Computed values

Within PBE+D3(BJ), TiPt3SSe7 (Pm) (+2.4% uniaxial strain along [010]) is found to have a volume of 20.2 Å³/atom.
Within DFT-PBE, SnGeSeTe (Pmm2) (under biaxial strain of +0.75% in the (001) plane) is found to have a volume of 29.6 Å³/atom.
Within DFT-PBEsol, LiTaF<sub>3</sub> (R-3) is found to have a volume of 10.6 Å³/atom.
Within r²SCAN+rVV10, Pb<sub>3</sub>ZrTi<sub>2</sub>O<sub>9</sub> (Cmm2) (remark: doubtful: it relaxed to a cell whose proportions differ from the given one's by over 8%) is found to have a volume of 13.3 Å³/atom.
cubic GeS (Fm-3m) was studied in DFT (LDA), where its volume equals 18.5 Å³/atom. When GeS (Pnma) is measured, the volume is 20.48 Å³/atom (diffraction).
Within DFT-PBEsol, Ga<sub>3</sub>AlP<sub>4</sub> (P3m1) is found to have a volume of 20.2 Å³/atom.
Within CHGNet 0.3.0+D3(BJ) (machine-learned potential), K<sub>6</sub>Si<sub>2</sub>O<sub>7</sub> (P2<sub>1</sub>/c) (under biaxial strain of +3% in the (100) plane) is found to have a volume of 17.6 Å³/atom. Experimentally, unstrained K6Si2O7 (P21/c) has a volume of 17.05 Å³/atom (diffraction).
GaAl3As4 (P-4m2) was studied in GFN1-xTB (tight binding), where its volume equals 22.2 Å³/atom.
Within BLYP, ilmenite-type MgSiO<sub>3</sub> (under biaxial strain of +3% in the (0001) plane) is found to have a volume of 9.7 Å³/atom. Experiment gives unstrained MgSiO3 (R-3) a volume of 8.75 Å³/atom (diffraction).
Within rev-vdW-DF2, HfMoS<sub>3</sub>Te (P3m1) (under biaxial strain of +1% in the (0001) plane) is found to have a volume of 21.7 Å³/atom.
Within DFT-r2SCAN, TaNbW2C2N2 (Pmm2) (+3% biaxial strain in the (001) plane) is found to have a volume of 11.1 Å³/atom.
Li<sub>3</sub>Zr<sub>2</sub>Ir<sub>3</sub>B (R3m) was studied in PET-OMat-S (machine-learned potential), where its volume equals 14.2 Å³/atom.
MoWS<sub>4</sub> (P-6m2) was studied in r²SCAN+D3(BJ), where its volume equals 17.9 Å³/atom.
Sn2Pb3Si3 (P3m1) was studied in DFT-PBE, where its volume equals 32.1 Å³/atom.
Within rigid-ion Morse (force field), Ba<sub>2</sub>ZrTiO<sub>6</sub> (P4/mmm) (uniaxial strain ε = -1.5% along [110]) is found to have a volume of 13.8 Å³/atom.
Within AM05, LiBS<sub>2</sub> (R3m) (pressurized to 6 GPa) is found to have a volume of 13.9 Å³/atom.
Sc<sub>2</sub>ZnSnO<sub>6</sub> (P-6m2) was studied in DFT-PBEsol, where its volume equals 12.0 Å³/atom.
TiWCoAl<sub>5</sub> (P4/mmm) was studied in DFT-PBE, where its volume equals 14.7 Å³/atom.
Within DFT-r2SCAN, In<sub>5</sub>AlN<sub>6</sub> (P-4m2) is found to have a volume of 14.6 Å³/atom.
Within DFT-PBE, Hf2MoN3 (P-3m1) is found to have a volume of 11.2 Å³/atom.
Zr<sub>2</sub>Ti<sub>3</sub>N<sub>5</sub> (I4/mmm) (under biaxial strain of -0.75% in the (001) plane) was studied in PET-MAD-S 1.6 (machine-learned potential), where its volume equals 10.6 Å³/atom.
TaWS4 (P-6m2) (+1% biaxial strain in the (0001) plane) was studied in optB88-vdW, where its volume equals 19.4 Å³/atom.
MoCoNiCu (I-4m2) was studied in DFT-PBE, where its volume equals 12.1 Å³/atom.
Ge5SiN8 (R-3m) (+2% biaxial strain in the (0001) plane) was studied in PET-OMat-S+D3(BJ) (machine-learned potential), where its volume equals 10.0 Å³/atom.
Within DFT-PBE, Sr<sub>2</sub>ZnBi<sub>2</sub> (Ibam) (uniaxial strain ε = +1.2% along [001]) is found to have a volume of 34.6 Å³/atom.
Within DFT-PBEsol, LiPtIn<sub>2</sub> (Fm-3m) is found to have a volume of 17.3 Å³/atom.
α-Zn<sub>3</sub>P<sub>2</sub> was studied in DFT-PBE, where its volume equals 18.9 Å³/atom. When it is measured, the volume is 18.59 Å³/atom (diffraction).
FeB-type MnB (Pnma) was studied in DFT-PBE, where its volume equals 8.3 Å³/atom. Measurements on it find a volume of 8.58 Å³/atom (diffraction).
B2 ScRu was studied in SevenNet-0 (machine-learned potential), where its volume equals 16.6 Å³/atom. Experiment gives it a volume of 16.43 Å³/atom (diffraction).
Within MACE-MPA-0 (machine-learned potential), TaCrC<sub>2</sub> (P-6m2) is found to have a volume of 11.6 Å³/atom.
Within DFT-PBE, SrGa<sub>4</sub> (I4/mmm) is found to have a volume of 22.0 Å³/atom. Experiment gives it a volume of 21.19 Å³/atom (diffraction).
Within PET-OMAD-S (machine-learned potential), NaAuRe<sub>2</sub>O<sub>8</sub> (I-4) (pressurized to 4.5 GPa) is found to have a volume of 12.5 Å³/atom.